Task: estimate the PBEsol result for CoAl (space group R-3m) (under biaxial strain of +1% in the (0001) plane).
Answer: lattice constant a 2.709 Å, lattice constant c 11.44 Å, density 5.886 g/cm³, mean distance to the nearest neighbour 2.466 Å, shortest distance from Al to its first shell of neighbours 2.466 Å and longest distance from Al to its first shell of neighbours 2.709 Å
Measurements on unstrained CoAl (Pm-3m) find a density of 6.07 g/cm³ (pycnometric).

Task: estimate the PBE result for Ta3VO10 (space group Amm2) (under biaxial strain of +1.5% in the (100) plane).
Answer: lattice constant a 7.068 Å, lattice constant b 7.214 Å, lattice constant c 9.487 Å, density 5.175 g/cm³, mean distance to the nearest neighbour 1.836 Å and shortest distance from V to its first shell of neighbours 1.735 Å

Task: estimate the PBEsol result for PdSe (space group Fm-3m).
Answer: lattice constant a 5.199 Å, density 8.763 g/cm³ and mean distance to the nearest neighbour 2.599 Å
Experiment gives PdSe (P42/m) a density of 7.8 g/cm³.

Task: estimate the PBE result for MgZn2O3 (space group Cm) (under biaxial strain of -2% in the (001) plane).
Answer: lattice constant a 16.74 Å, lattice constant b 3.232 Å, lattice constant c 5.348 Å, density 4.661 g/cm³, mean distance to the nearest neighbour 1.979 Å and shortest distance from Mg to its first shell of neighbours 1.961 Å

Q: What does PBEsol give for TiMoN2O2 (space group C2/m)?
A: The lattice constant a is 12.69 Å, the lattice constant b is 3.722 Å, the lattice constant c is 6.592 Å, the density is 4.549 g/cm³, the mean distance to the nearest neighbour is 1.846 Å and the β of the conventional cell is 107.1 °.

Task: estimate the PBEsol result for ZrSiO4 (space group I-4m2).
Answer: lattice constant a 3.717 Å, lattice constant c 9.886 Å, density 4.457 g/cm³ and mean distance to the nearest neighbour 1.836 Å
Experimentally, ZrSiO4 (zircon, I41/amd) has a density of 4.6 g/cm³ (natural zircon sand grains).

Task: estimate the PBE result for ordered Ga0.5Al0.5 (space group P-3m1) (under biaxial strain of +3.6% in the (0001) plane).
Answer: lattice constant a 3.025 Å, lattice constant c 13.73 Å, density 4.428 g/cm³, mean distance to the nearest neighbour 2.858 Å, shortest distance from Al to its first shell of neighbours 2.822 Å and longest distance from Al to its first shell of neighbours 3.025 Å

Task: estimate the PBEsol result for CdHgSSe (space group R3m) (under biaxial strain of -3% in the (0001) plane).
Answer: lattice constant a 4.110 Å, lattice constant c 21.30 Å, density 6.778 g/cm³, mean distance to the nearest neighbour 2.538 Å, shortest distance from S to its first shell of neighbours 2.507 Å and longest distance from S to its first shell of neighbours 2.542 Å

Task: estimate the PBE result for ordered Sn0.2Si0.8C (space group R3m).
Answer: lattice constant a 3.192 Å, lattice constant c 39.44 Å, density 4.166 g/cm³, mean distance to the nearest neighbour 1.911 Å, shortest distance from Si to its first shell of neighbours 1.857 Å and longest distance from Si to its first shell of neighbours 1.944 Å

Task: estimate the PBE result for CaCO3 (space group Pnma) (under biaxial strain of -1% in the (010) plane).
Answer: lattice constant a 6.601 Å, lattice constant b 8.582 Å, lattice constant c 4.497 Å, density 2.609 g/cm³, mean distance to the nearest neighbour 1.513 Å and shortest distance from C to its first shell of neighbours 1.290 Å
As measured, CaCO3 (Pnma) has a = 5.742, b = 4.963, c = 7.968 Å (diffraction, on the paper's own axes). As measured, unstrained CaCO3 (aragonite, Pnma) has a density of 2.947 g/cm³ (pure).

Q: What does PBE+D3(BJ) give for In3GaSe3S (space group P3m1)?
A: The lattice constant a is 3.924 Å, the lattice constant c is 16.45 Å, the density is 5.170 g/cm³, the mean distance to the nearest neighbour is 2.586 Å, the shortest distance from Ga to its first shell of neighbours is 2.526 Å and the longest distance from Ga to its first shell of neighbours is 2.631 Å.

Q: What does r2SCAN give for TiWAl6 (space group C2/m) (uniaxial [010] strain of +3%)?
A: The lattice constant a is 9.164 Å, the lattice constant b is 3.891 Å, the lattice constant c is 7.542 Å, the density is 5.328 g/cm³, the mean distance to the nearest neighbour is 2.706 Å and the shortest distance from Ti to its first shell of neighbours is 2.708 Å.

Task: estimate the PBEsol result for hexagonal close-packed Mg (under biaxial strain of -1.2% in the (11-20) plane).
Answer: lattice constant a 3.147 Å, lattice constant c 5.109 Å, density 1.823 g/cm³, mean distance to the nearest neighbour 3.139 Å, shortest distance from Mg to its first shell of neighbours 3.139 Å and longest distance from Mg to its first shell of neighbours 3.197 Å
Measurements on unstrained Mg (hex, P63/mmc) find a density of 1.74 g/cm³. Measurements on unstrained Mg (hexagonal, P63/mmc) find a = 3.203, c = 5.199 Å.

Q: What does PBEsol give for cubic CsPbF3 (space group Pm-3m)?
A: The lattice constant a is 4.817 Å, the density is 5.900 g/cm³ and the mean distance to the nearest neighbour is 2.608 Å.
Experiment gives CsPbF3 (Pm-3m) a = 4.803 Å (298 K, neutron powder diffraction) and a density of 6 g/cm³.

Q: What does PBEsol give for Li4NbO4 (space group I4/m) (under biaxial strain of +2% in the (001) plane)?
A: The lattice constant a is 7.786 Å, the lattice constant c is 3.206 Å, the density is 3.155 g/cm³, the mean distance to the nearest neighbour is 1.942 Å, the shortest distance from O to its first shell of neighbours is 1.942 Å and the longest distance from O to its first shell of neighbours is 2.053 Å.

Q: What does PBE give for Cs2PtCl6 (space group Fm-3m)?
A: The lattice constant a is 10.59 Å, the density is 3.762 g/cm³, the mean distance to the nearest neighbour is 2.665 Å, the shortest distance from Pt to its first shell of neighbours is 2.353 Å and the longest distance from Pt to its first shell of neighbours is 2.353 Å.
As measured, Cs2PtCl6 (Fm-3m) has a = 10.19 Å (cubic, powder X-ray diffraction) and a density of 4.197 g/cm³.